{"compound": "GeSnO4", "space_group": "P21/c", "system": "(001) surface, 10.3 Å film", "method": "HSE06@PBE", "calculated band gap [eV]": 2.68}
{"compound": "Mg2Zn4S3Te3", "space_group": "Cm", "system": "(0 1 0) surface, d_slab = 6.2 Å", "method": "DFT (r2SCAN)", "calculated band gap [eV]": 2.87}
{"compound": "Cu2TlSe2", "space_group": "I4/mmm", "method": "DFT (r2SCAN)", "calculated band gap [eV]": 0.00}
{"compound": "Cd2ZnSe2Te", "space_group": "P1", "method": "DFT (r2SCAN)", "calculated band gap [eV]": 1.09}
{"compound": "CaGa2As2", "space_group": "R-3m", "system": "(11-20) surface, d_slab = 8.1 Å", "method": "hybrid DFT (HSE06)", "calculated band gap [eV]": 0.74}
{"compound": "CuPt-ordered In2AsSb", "system": "(11-20) surface, d_slab = 8.8 Å", "method": "vdW-DF-C09", "calculated band gap [eV]": 0.88, "experiment": "InAs0.50Sb0.50 (alloy, zinc blende, F-43m): band gap 0.11 eV (film, 5 K, magneto-infrared transmission)"}
{"compound": "LiAg2Ge", "system": "slab cut parallel to the (110) plane, with a thickness of about 9 Å", "method": "LDA (VWN)", "calculated band gap [eV]": 0.00}
{"compound": "CuAu-ordered Ga2AsP", "method": "HSE06@PBE", "calculated band gap [eV]": 1.57, "experiment": "GaP0.5As0.5 (alloy, F-43m): band gap 2.05 eV"}
{"compound": "hexagonal diamond Sn", "space_group": "P63/mmc", "system": "(0001) surface, 15.1 Å film, hydrogen-capped", "method": "DFT (r2SCAN)", "remark": "doubtful: the gap is so narrow that the bands may be crossed or inverted", "calculated band gap [eV]": 0.03, "experiment": "bulk Sn (α, Fd-3m): band gap 0.0 eV (0 K)"}
{"compound": "Pt3Se4S2", "space_group": "R3", "system": "atomically thin sheet, 1 monolayer", "method": "optB88-vdW", "calculated band gap [eV]": 1.48}
{"compound": "Na4SnO3", "space_group": "Cc", "method": "PBE0@PBE", "calculated band gap [eV]": 3.38}
{"compound": "AlSb (aluminum antimonide)", "system": "(1 1 0) surface, d_slab = 8.8 Å", "method": "HSE06@PBE", "calculated band gap [eV]": 1.42, "experiment": "bulk AlSb (sphalerite, F-43m): band gap 1.6 eV (298 K)"}
{"compound": "Ti2NbCN2", "space_group": "Immm", "system": "(001) surface, 18.3 Å film", "method": "DFT-PBE", "calculated band gap [eV]": 0.00}
{"compound": "AlGaAs2", "space_group": "Cm", "system": "(010) surface, 6.0 Å film", "method": "DFT (r2SCAN)", "calculated band gap [eV]": 1.17}
{"compound": "AgAlSSe", "space_group": "Cc", "system": "(010) surface, 12.5 Å film", "method": "HSE03", "calculated band gap [eV]": 2.47}
{"compound": "greenockite (cadmium(II) sulfide)", "system": "(11-20) surface, d_slab = 8.3 Å", "method": "GLLB-SC", "calculated band gap [eV]": 3.51, "experiment": "bulk CdS (P63mc): band gap 2.4 eV (295 K)"}
{"compound": "CdInAlO4", "space_group": "R3m", "system": "(11-20) surface, d_slab = 8.3 Å", "method": "DFT-PBEsol", "calculated band gap [eV]": 1.22}
{"compound": "ScNbGa2", "space_group": "P4/mmm", "system": "(110) surface, 8.2 Å film", "method": "DFT-PBEsol", "calculated band gap [eV]": 0.00}
{"compound": "beta-silver(I) telluride", "system": "(0 0 1) surface, d_slab = 3.9 Å", "method": "RPBE", "remark": "doubtful: the gap is so narrow that the bands may be crossed or inverted", "calculated band gap [eV]": 0.14, "experiment": "bulk Ag2Te (P21/c): band gap 0.06 eV (bulk)"}
{"compound": "wurtzite indium(III) antimonide", "system": "(11-20) surface, d_slab = 9.2 Å", "method": "DFT (LDA)", "calculated band gap [eV]": 1.07, "experiment": "bulk InSb (zincblende, F-43m): band gap 0.18 eV (298 K)"}
{"compound": "BeCdZnSe3", "space_group": "P3m1", "system": "(11-20) surface, d_slab = 4.0 Å", "method": "HSE06@PBE", "calculated band gap [eV]": 3.44}
{"compound": "Mo (molybdenum)", "method": "r²SCAN+SOC", "calculated band gap [eV]": 0.00, "experiment": "band gap 0 eV (a metal, no gap)"}
{"compound": "InAlCTe", "space_group": "R3m", "system": "(11-20) surface, 5.8 Å film", "method": "HSE06@PBE", "calculated band gap [eV]": 1.00}
{"compound": "vacancy-ordered double perovskite cesium hexachlorotellurate", "system": "(1 1 1) surface, d_slab = 6.0 Å", "method": "PBEsol+D3", "calculated band gap [eV]": 2.77, "experiment": "bulk Cs2TeCl6 (Fm-3m): optical gap 2.51 eV (powder, optical absorption edge)"}
{"compound": "TaNb3N4", "space_group": "C2", "method": "HSE06@PBE", "calculated band gap [eV]": 0.84}
{"compound": "PtTe", "space_group": "R-3m", "method": "PW91", "calculated band gap [eV]": 0.00, "experiment": "band gap 0 eV (a metal, no gap)"}
{"compound": "β-Y2Si2O7", "space_group": "C2/m", "system": "(110) surface, 16.3 Å film", "method": "PBE0@PBE", "calculated band gap [eV]": 6.66}
{"compound": "stishovite (silicon dioxide)", "method": "HSE06@PBE", "calculated band gap [eV]": 7.69, "experiment": "optical gap 8.75 eV (single crystal, 290 K, optical absorption threshold)"}
{"compound": "PbZnTe2", "space_group": "P63mc", "system": "atomically thin sheet, 2-layer slab", "method": "r²SCAN+D3(BJ)", "calculated band gap [eV]": 1.10}
{"compound": "InGaNAs", "space_group": "P3m1", "system": "(11-20) surface, 7.4 Å film", "method": "PBE+D3", "calculated band gap [eV]": 0.32}
{"compound": "CoPd", "space_group": "R-3m", "method": "DFT-PBEsol", "calculated band gap [eV]": 0.00, "experiment": "Pd0.5Co0.5 (alloy): band gap 0 eV (metallic, no gap)"}
{"compound": "monoclinic InSe", "space_group": "C2/m", "method": "HSE06@PBE", "calculated band gap [eV]": 1.03, "experiment": "InSe (phase not stated): band gap 1.2 eV (approximate)"}